1. SiAs (P-3m1): r2SCAN+rVV10 ΔEf -0.09 eV/atom
2. YPtCd2 (Pmmn, no. 59), non-spin-polarized: DFT (r2SCAN) density 9.76 g cm⁻³, cohesive energy (E_coh) 3.66 eV/atom, total density of states (TDOS) at EF 0.57 per eV per atom
3. MgPd2Sb (Fm-3m, no. 225): DFT (r2SCAN) shear modulus of elasticity 31 GPa, E-modulus 85 GPa
4. LiSnF3 (Cmc21): HSE06+D3 net magnetic moment μ 0.00 μ_B/atom
5. AgNiF6 (P-1, no. 2): DFT (PBE) cell volume per atom 13.3 Å³ per atom
6. MnNb2O6 (P42/mnm, no. 136): DFT (r2SCAN) maximum on-site magnetic moment 4.06 μB, net magnetization 0.00 T, ferromagnetic stabilization energy relative to the lowest competing magnetic order -14 meV per magnetic atom
7. AgFe3Se5 (P1, no. 1): DFT (r2SCAN) ΔEf -0.31 eV/atom
8. IrNb3S6 (P6322, no. 182): DFT (r2SCAN) shear modulus of elasticity 81 GPa, E-modulus 196 GPa
9. LiMn2GeN (P4/mmm, no. 123), transition: Néel: PBE force theorem Curie–Weiss temperature from the magnetic force theorem -165 K
10. Au2Ga2Bi (P-3m1, no. 164): DFT (r2SCAN) density 11.18 g cm⁻³, energy relative to the most stable decomposition products 64 meV atom⁻¹, cohesive energy (E_coh) 3.07 eV/atom, total density of states (TDOS) at EF 0.36 per eV per atom
11. CdZn3S4 (P-43m): hybrid DFT (HSE06) calculated minimum direct band gap 2.94 eV; vs experiment: Cd0.25Zn0.75S (alloy, P63mc): band gap 3.2 eV (film, optical absorption)
12. CrCl2 (Pnnm, no. 58), double counting: following, kelvin: 600: PBEsol+DMFT at 600 K, paramagnetic paramagnetic bandgap Eg calculated with DMFT 1.7 eV, max. long-lived local moment mz (DMFT, PM phase) 3.9 μB, largest equal-time local moment ⟨m_z²⟩^(1/2) from dynamical mean-field theory (DMFT) 4.00 μB
13. HoCrO4 (I41/amd): DFT (PBE) bulk modulus 130 GPa
14. CsKCoO3 (Ama2): r2SCAN+U density 3.86 g cm⁻³
15. La2Pt3Zn (P63/mmc, no. 194): DFT (r2SCAN) cell volume per atom 19.9 Å³ per atom
16. Zr2Co (I4/mcm): DFT (PBE) net magnetic moment μ 0.00 μ_B/atom
17. K2Mg5Pb3 (I4/mmm, no. 139): DFT (r2SCAN) cell volume per atom 29.8 Å³ per atom
18. Sr7Cr2O11 (I4/mmm, no. 139): r2SCAN+U maximum on-site magnetic moment 1.70 μB, net magnetization 0.00 T, magnitude of the spin polarisation P at the Fermi energy 0.0 %, ferromagnetic stabilization energy relative to the lowest competing magnetic order -17 meV per magnetic atom
19. Rb3CuZrS4 (C2): DFT (r2SCAN) ΔEf -1.41 eV/atom
20. Cs3CoO4 (I-42m, no. 121): r2SCAN+U density 4.63 g cm⁻³
21. La2IrO6 (P21/c, no. 14): DFT (r2SCAN) maximum on-site magnetic moment 1.11 μB, net magnetization 0.00 T, ferromagnetic stabilization energy relative to the lowest competing magnetic order -20.7 meV per magnetic atom
22. SrGaO(BO3) (P-6, no. 174): DFT (r2SCAN) ΔEf -2.66 eV/atom
23. CdGeN2 (Pca21, no. 29): an optimally tuned hybrid (PBE-based) tuned short-range exact-exchange mixing parameter 19.3 %, Wannier function spread (tuning orbital) 1.55 Å²
24. CaUF6 (P21/m, no. 11): r2SCAN+U cell volume per atom 12.9 Å³ per atom